* Ni₂CoFe₄Mn (space group P2/m), neutral Mn-on-Ni antisite, simulation box of 32 atoms: PBEsol (remark: doubtful) mean outward shift of the defect site's first shell of neighbours -0.004 Å, largest shift of a host atom 0.023 Å
* Sr3InAlSi2 (space group Imm2), (010) surface, 9.5 Å film: r2SCAN+SOC (remark: doubtful: it includes the strain energy of another functional's geometry) surface energy 0.86 J/m²
* Y₅CaSe₆ (space group C2/m): PBEsol calculated band gap 0.00 eV
* Ga₂Si₂O₇ (space group C2/m), (110) surface, film thickness 14.5 Å: PBEsol electron affinity 4.88 eV
* WSTe, neutral S monovacancy in a sheet, simulation box of 36 atoms: MS0 ionization potential 5.06 eV
* Ga2Sc3AlN4P2 (space group Cm): r²SCAN mean electron mass 0.47 electron masses
* Au₆RuHf₂ (space group C2/m): PET-OMat-S (machine-learned potential) shear modulus (Hill average) 39.68 GPa, Young's modulus (Hill average) 109.3 GPa, Poisson's ratio (Hill average) 0.377, longitudinal speed of sound in a polycrystal 3.446 km/s, transverse speed of sound in a polycrystal 1.531 km/s, elastic Debye temperature 196.7 K
* PoSe (space group P4/mmm): PBEsol (remark: doubtful: differences from other cells or methods may come from unequal k-meshes, smearings or other settings) shear modulus (Hill average) 9.89 GPa, Young's modulus (Hill average) 27.99 GPa
* YLa₅As₆ (space group C2/m), neutral As monovacancy (site 2 of 2), simulation box of 36 atoms: r2SCAN+SOC density of states within about 0.4 eV of the Fermi level 0.246 states/eV per atom
* Ca3Au4Ge2 (space group C2/m): SOGGA density of states within about 0.2 eV of the Fermi level 0.451 states/eV per atom
* Ca4Cu (space group Cc), Zn substituting for Cu, 1 in 6: r²SCAN lattice constant a 9.682 Å, lattice constant b 9.687 Å, lattice constant c 7.391 Å, mean distance from the doped site to its 8 nearest neighbours 3.224 Å, change in volume per atom 0.773 %
* VW2Si6 (space group I4/mmm): PET-MAD-S 1.6 (machine-learned potential) bulk modulus 202 GPa
* Zn₅Pd (space group Amm2), (010) surface, film thickness 4.2 Å: r²SCAN (remark: doubtful) density of states within about 0.2 eV of the Fermi level 0.378 states/eV per atom
* AuPb₂I₇ (space group P1̄): r²SCAN energy of formation -0.66 eV per atom
* Zr₂MgN₃ (space group Pnma), Zn atom occupying a Mg lattice site, site fraction 1/8: PET-OMat-S (machine-learned potential) substitution energy 2.33 eV
* CoMoTaTi (space group F4̄3m), (110) surface, film thickness 8.7 Å: r²SCAN mean distance to the nearest neighbour 2.574 Å, distance between the film's outermost nuclei 6.528 Å, shortest distance between two atoms 2.476 Å
* NbTaZr₂Te₈ (space group P3̄m1), neutral Nb-on-Zr antisite, simulation box of 36 atoms: r2SCAN+D3(BJ) density of states within about 0.4 eV of the Fermi level 0.506 states/eV per atom
* NiBaSb (space group P2₁3), (001) surface, film thickness 13.6 Å: HISS calculated band gap 0.00 eV
* Ta2Mo3 (space group I4/mmm), V substituting for Mo (14-fold site), 1 in 15: r²SCAN lattice constant a 3.193 Å, lattice constant c 16.05 Å, mean distance from the doped site to its 14 nearest neighbours 2.937 Å, change in volume per atom -0.556 %
* AcLi₂BS₄ (space group I4̄2m), (100) surface, film thickness 9.5 Å: MS0 ionization potential 6.24 eV
* MnTiF6 (space group Fm-3m): PBEsol (remark: without LO-TO splitting) top optical phonon 616 cm⁻¹
* CoAgF₄ (space group Cmmm), (010) surface, film thickness 14.5 Å: vdW-DF2 (remark: not the ground state) largest spin moment on one atom 2.697 μB
* In₃Au₄Sb₃ (space group P3m1): MACE-MPA-0 (machine-learned potential) lowest optical phonon at the zone centre (negative if imaginary) 17.30 cm⁻¹
* Al₃Pt₂Ir (space group I4/mmm), neutral Al monovacancy (next to 4 Al, 4 Ir and 4 Pt), simulation box of 24 atoms: r2SCAN+D3(BJ)+SOC (remark: doubtful) density of states within about 0.4 eV of the Fermi level 0.220 states/eV per atom
* ZnTa₂O₆ (zinc tantalate) (space group Imm2): MACE-MPA-0 (machine-learned potential) volume 12.5 Å³ per atom [expt.: ZnTa2O6 (Pbcn): volume = 11.32 Å³/atom (diffraction)]
* AuSn2Sb (space group R-3m): HSE06 density of states within about 0.2 eV of the Fermi level 0.350 states/eV per atom, mean Fermi velocity 11.59 10⁵ m/s
* Cu₃SbSe₄ (space group Pmn2₁): r²SCAN lattice constant a 7.973 Å, lattice constant b 6.886 Å, lattice constant c 6.592 Å
* InB₄N₄P (space group R3m): MGGAC density of states within about 0.4 eV of the Fermi level 0.122 states/eV per atom
* Cs₂SiH₆ (space group Fm3̄m), (110) surface, film thickness 11.8 Å: HISS+SOC electron affinity 1.57 eV
* LaIr2CoAl4 (space group R-3m), Rh substituting for Ir, 1 in 8: LDA (remark: doubtful: it includes the strain energy of another functional's geometry) substitution energy -0.03 eV
* Al₂Ga₃P₂Sb₃ (space group R3m), (112̄0) surface, film thickness 4.1 Å: HSE06 ionization potential 5.68 eV
* L11 CuPt (space group R3̄m), Ag atom occupying a Pt lattice site, site fraction 1/16: SG4 density of states within about 0.4 eV of the Fermi level 0.502 states/eV per atom